First-principles data

crystal & symmetry & case & theory & remark & result & lab value \\
\hline
Ga2F3 & C2/m, monoclinic & - & HSE06 & - & calculated minimum vertical band gap 3.569 eV; median optical excitation energy 6.374 eV & - \\
Pt4Au2Ag3 & C2/m, monoclinic & - & PBEsol & - & mean atomic volume 15.9 A^3/atom & - \\
HgZn4S2Te3 & R3m, rhombohedral & under biaxial strain of -0.5% in the (0001) plane & BEEF-vdW & - & calculated E_g 0.00 eV & - \\
NbCuTe2 & P21/m, monoclinic & - & PET-OMat-S (machine-learned potential) & - & formation enthalpy -0.34 eV per atom & - \\
Fe2AlGe & Pmmm, orthorhombic & P4/mmm-ordered, unlike-pair fraction 33% & PBEsol+DMFT & - & highest long-lived on-site d-electron moment in the paramagnetic (PM) phase 0.285 μB; max. instantaneous d moment 1.650 μB; mass enhancement factor 1.452 & - \\
KTlBr2 & R-3m & - & MS2 & - & m_e* 0.46 m₀ & - \\
W3ZrS6Te2 & Imm2, orthorhombic & uniaxial [001] strain of +1% & rVV10 & - & mean atomic volume 21.8 A^3/atom & - \\
Sr3Ga2S6 & I4/mmm, tetragonal & - & PBEsol & - & near-Fermi-level density of states (DOS, window half-width ≈ 0.4 eV) 0.164 states/eV per atom & - \\
AuIn2 & Fm-3m & -1.5% biaxial strain in the (110) plane & LDA & - & mean atomic volume 22.4 A^3/atom & unstrained AuIn2 (Fm-3m): volume = 22.91 Å³/atom (diffraction) \\
PtNi6AgAl8 & Cmmm, orthorhombic & - & WC & - & near-Fermi-level density of states (DOS, window half-width ≈ 0.4 eV) 0.379 states/eV per atom & - \\
tungsten carbide (WC) & Fm-3m, cubic & - & PET-MAD-S 1.6 (machine-learned potential) & - & arithmetic mean of the Voigt and Reuss shear moduli 125.2 GPa; polycrystalline Young's modulus (Hill) 334.1 GPa; energy per atom referenced to the WC-type structure 490.9 meV atom⁻¹; ν_H 0.335; polycrystalline P-wave velocity 5.664 km/s; v_t (polycrystal) 2.821 km/s & WC (P-6m2): Young's modulus = 700 GPa (single crystal, whisker, along its axis), longitudinal speed of sound = 6900 m/s, transverse speed of sound = 4.18 km/s (ultrasonic); WC (hexagonal, P-6m2): Poisson's ratio = 0.22; WC (δ-WC, hexagonal, P-6m2): shear modulus = 274 GPa \\
antimony pentachloride (SbCl5) & P21/c, monoclinic & under 2 GPa pressure & r2SCAN+D3(BJ) & - & softest optical mode frequency at q = 0 (negative if unstable) 32.74 cm⁻¹ & - \\
FeGa2Al6 & P-62m, hexagonal & - & HSE12s & doubtful: it relaxed to a cell whose proportions differ from the given one's by over 8% & bulk modulus B 73 GPa & - \\
niobium monosulfide (NbS) & P-6m2, hexagonal & under biaxial strain of -2% in the (10-10) plane & r²SCAN & - & near-Fermi-level density of states (DOS, window half-width ≈ 0.2 eV) 0.571 states/eV per atom; average Fermi velocity 5.907 10⁵ m/s; ΔE vs. the undeformed cell 15.17 meV atom⁻¹; mean in-plane normal stress in the tension-positive convention -7.909 GPa & - \\
PZT 50/50 (Pb2ZrTiO6) & Fm-3m, cubic & - & PBEsol & - & mean atomic volume 13.1 A^3/atom & - \\
VN4 & P-1, triclinic & - & PET-OMat-S (machine-learned potential) & not the ground state & formation enthalpy 0.21 eV per atom & - \\
Al13C2 & R-3m & - & SCAN+rVV10 & - & near-Fermi-level density of states (DOS, window half-width ≈ 0.4 eV) 0.321 states/eV per atom & - \\
CsCl-type TiRu & - & - & r²SCAN & - & elastic stiffness constant C44 93.22 GPa; ν_H 0.280; polycrystalline P-wave velocity 6.745 km/s; v_t (polycrystal) 3.727 km/s; Debye temperature from elastic constants 507.2 K & - \\
SrAg4 & I4/mmm, tetragonal & - & r²SCAN & - & near-Fermi-level density of states (DOS, window half-width ≈ 0.2 eV) 0.346 states/eV per atom & - \\
Ag2CuAl4 & R3m & -3% biaxial strain in the (0001) plane, other dimensions held & HSE06 & - & calculated E_g 0.00 eV & - \\
In7Sn5 & Pmm2, orthorhombic & - & r2SCAN+SOC & doubtful & near-Fermi-level density of states (DOS, window half-width ≈ 0.4 eV) 0.424 states/eV per atom & - \\
zinc selenide (ZnSe) & P63mc, hexagonal & uniaxial [11-20] strain of -2.4% & Stillinger-Weber (force field) & - & ΔE vs. the undeformed cell 2.941 meV atom⁻¹; uniaxial stress (+ tensile, − compressive) -1.756 GPa & - \\
ZrFePd2 & I4/mmm, tetragonal & - & SevenNet-l3i5 (machine-learned potential) & - & elastic stiffness constant C44 61.83 GPa; ν_H 0.371; polycrystalline P-wave velocity 5.056 km/s; v_t (polycrystal) 2.291 km/s; Debye temperature from elastic constants 307.2 K & - \\
Ti2Pd7 & C2/m, monoclinic & at the lattice parameters of Ti2Ni7 & LDA & - & calculated E_g 0.00 eV & - \\